Ca3Pb2Si3O11 (space group #143), (10-11)-oriented surface by r²SCAN (remark: may be polar) → specific surface energy 0.9 J m⁻²
Tl3TaO4 (space group #217) by r²SCAN with spin-orbit coupling → valley splitting at the valence band maximum (r2SCAN) 4 meV
3C-germanium carbide, temperature: 300 by r²SCAN+rVV10 → κ_L along c at 300 K (r2SCAN-BTE) 275.27 W/(m·K)
YRhO3 (space group #63), temperature: 300 by Boltzmann equation in PET-MAD, on a structure that the potential relaxed and DFT didn't → orientationally averaged κ_ph at T = 300 K from the BTE with MLIP force constants 24.06 W/(m·K), largest principal value of the lattice thermal conductivity tensor at 300 K (machine learning interatomic potential, phonon BTE) 31.15 W/(m·K), lattice contribution to the thermal conductivity at 300 K, minimized over direction (Boltzmann equation, ML interatomic potential) 17.33 W/(m·K), ratio of κ_L along the most conductive direction to that along the least conductive at 300 K (Boltzmann transport, ML interatomic potential) 1.80, mean phonon thermal conductivity κ_ph at 300 K for isotopically pure material (Boltzmann transport, machine-learned force field) 24.10 W/(m·K), mode-averaged relative phonon linewidth ⟨Γ/ω⟩ (MLFF + BTE, 300 K) 0.82 %
ScZr3N (space group #221) by r²SCAN → volume per atom 19 Å³/atom
(C2H6)(CH4)(HCl)2(PCl2F) (space group #1), gap: G0W0 by the Bethe-Salpeter equation (on r²SCAN's bands, from G0W0's gap) → calculated optical gap (first bright exciton, based on the G₀W₀ band gap) 5.73 eV
YSc6Se8 (space group #71) by r²SCAN → magnetic moment 0.0 μB/atom
Nd7ThB48 (space group Pm-3m) by r²SCAN → resistivity scaling figure of merit ρ_0 × λ 17.9 10⁻¹⁶ Ω m², ρλ along the best axis 17.9 10⁻¹⁶ Ω m², resistivity–mean free path product along the least favorable axis 17.9 10⁻¹⁶ Ω m², transport spin polarisation P_t (negative for minority spin) 0.00 %
Ca3Ta2Nb4O12 (space group #25) by GGA-PBEsol → volume per atom 12 Å³/atom
LiVS2 (space group P63/mmc) by r²SCAN → volume per atom 15 Å³/atom; vs observed: LiVS2 (P-3m1): volume = 15.19 Å³/atom (diffraction)
LiCu2VO4 (space group #31), (010)-oriented surface by r²SCAN → specific surface energy 0.5 J m⁻²
cubic Ti3Sb by r²SCAN → maximum on-site magnetic moment 0.59 μ_B, magnetisation μ_0M 0.42 T, abs(P(E_F)) 3 %, min(E_non-FM) − E_FM 13 meV per magnetic atom
NaBa4Be2Zr2B6O18ICl2 (space group #102) by GGA-PBEsol → volume per atom 15 Å³/atom
Pr2ZnSb4 (space group #115) by r²SCAN → photon-energy span of the hyperbolic band 0.55 eV, C*_ab 1, color coordinate L* 73, red–green coordinate a* 1, yellowness (b*) 0.0, lowest principal plasma energy 1.67 eV
AlSiP (space group #156) by HSE06 → p-type Fermi surface complexity factor calculated with the HSE06 hybrid functional 1.8, smallest eigenvalue of the HSE06 hole effective mass tensor 0.49 m₀, HSE06 minimum direct VB1–VB2 splitting near the VBM 0.03 eV, assured valence-band Fermi surface complexity factor N_v*K* from HSE06 1.8, assured valence-band density of states effective mass at the HSE06 level 1.08 m₀
NiPd3O4 (space group #53) by r²SCAN+U → volume per atom 12 Å³/atom
CuHgZnInTe4 (space group I-4) by r²SCAN → magnetic moment 0.0 μB/atom
SbTe4 (space group #166), (01-15)-oriented surface by r²SCAN+rVV10 → specific surface energy 0.3 J m⁻²
D03 triiron silicide, double counting: fixed, bands: r2scan, kelvin: 600, wavelength: 5000 by r²SCAN+DMFT at 600 K with a fixed double counting → band gap in the paramagnetic state (DMFT optics) 0.0 eV, DMFT reflectance at 5000 nm 80 %, α_DMFT(λ = 5000 nm) 22.7 per μm, ratio of DMFT to DFT optical spectral weight up to 0.5 eV 98 %, α_sol (flat surface, DMFT) 39 %, visible light transmittance of a 10 nm metal film (DMFT) 23 %; vs observed: Fe3Si (Fm-3m): band gap = 0 eV (metallic, no gap)
Sr2PbZr3O9 (space group #62) by r²SCAN → modulus of rigidity (G) 80 GPa, Young's modulus 202 GPa
TlCuZrSe3 (space group #63), temperature: 600, bands: hse06, carriers: electrons, doping: 19 by strained cells' stresses (r²SCAN+rVV10) → longitudinal elastic constant supplied to AMSET 80 GPa
ScCd2 (space group P6222) by r²SCAN → magnetic moment 0.0 μB/atom
Ta2OF4 (space group Im-3m) by r²SCAN → calculated density 8.65 g/cm3, decomposition energy (negative if stable) 272 meV atom⁻¹, atomization energy per atom 5.95 eV per atom, total DOS at the Fermi energy 0.31 per eV per atom
Sc2Si4O11 (space group C2/c) by r²SCAN → calculated density 3.23 g/cm3, decomposition energy (negative if stable) 32 meV atom⁻¹, atomization energy per atom 6.67 eV per atom
Mo5P4Te2 (space group #160) by r²SCAN+D4 → heat of formation -0.6 eV per atom
Mg5Sc2O8 (space group #139) by HSE06 → calculated E_gap 4.9 eV
Sr10(AsO4)6(O2) (space group P-3) by r²SCAN → volume per atom 15 Å³/atom
NbSI2 (space group #1) by r²SCAN+D4, an upper bound → ferroelectric double-well depth 3.2 meV atom⁻¹, barrier height ΔE for switching the polarization from +P to −P 26.4 meV atom⁻¹
PaHf (space group P4/mmm) by r²SCAN → volume per atom 24 Å³/atom
RbK2InBi2 (space group Ibam) by HSE06 → calculated minimum vertical gap between the valence and conduction bands 0.59 eV
Pd3Bi5Te (space group #156) by GGA-PBEsol → B_0 87 GPa
Ho3AsSeS (space group #44) by r²SCAN+rVV10 → modulus of rigidity (G) 56 GPa, Young's modulus 141 GPa